Computed values

YbSbO4 (I41md, tetragonal) / GGA-PBEsol / PBEsol energy gap between non-f states at the valency found in the Hubbard-I limit 1.1 eV
stibnite Sb2S3 (Pnma) / HSEsol / calculated smallest valence-to-conduction band separation at the same k-point 1.90 eV / calculated band gap including spin-orbit coupling 1.71 eV / mass density 4.66 g/cm³ / energy above the convex hull of competing phases -66 meV atom⁻¹ [observed: smallest direct gap 1.72 eV (single crystal, direct, optical absorption), band gap 1.7 eV (orthorhombic stibnite, single crystal, optical absorption), density 4.63 g/cm³ (stibnite, calculated from X-ray cell)]
ordered Sr$_{0.25}$Ca$_{0.75}$Se (P3m1, #156) / GGA-PBE / net magnetic moment μ 0.00 μ_B/atom
FeOsCl8 (Immm) / r²SCAN+U+rVV10 / largest site-resolved magnetic moment 3.87 μB / μ_0M_s 0.00 T / FM stabilisation energy against the most favourable competing order -140 meV per magnetic atom
B$_2$Ga$_2$MgO$_7$ (R32, #155) / r²SCAN / net magnetic moment μ 0.00 μ_B/atom
Na$_2$O$_6$RuTa (P2$_1$/c, #14), transition: Néel / r²SCAN fit to orders / paramagnetic Curie temperature θ$_p$ by total-energy mapping of magnetic orders -741 K / magnon band width W$_{mag}$ (fit to spin configurations) 88 meV / magnon velocity from energy mapping 51.3 km/s
B-type yttrium sesquioxide / derived from the RPA on formation and cohesion (on PBEsol's orbitals) / RPA-calculated energy of formation per atom of oxygen -6.40 eV
Al$_2$O$_8$PV (P3$_2$21, #154) / r²SCAN+U / cell volume per atom 14.0 Å^3/atom
TlLa3N (Pm-3m, cubic) / GGA-PBE / net magnetic moment μ 0.00 μ_B/atom
iron monoxide (FeO) (I4$_1$/a, #88) / r²SCAN+U / largest site-resolved magnetic moment 3.43 μB / μ_0M_s 0.00 T / FM stabilisation energy against the most favourable competing order -31.4 meV per magnetic atom [observed: FeO (Fm-3m): ordered moment 4.03 μB (for Fe, for the composition Fe₀.₉₉O, at 8 K, by neutron diffraction, on a powder)]
F$_7$Mn$_2$Mo (C2, #5) / r²SCAN+U / mass density 4.07 g/cm³ / energy above the convex hull of competing phases 82 meV atom⁻¹
BCCa$_2$N (Cm, #8) / a fit to the RPA's screening (on r²SCAN's bands) / screening parameter 1.34 Å⁻¹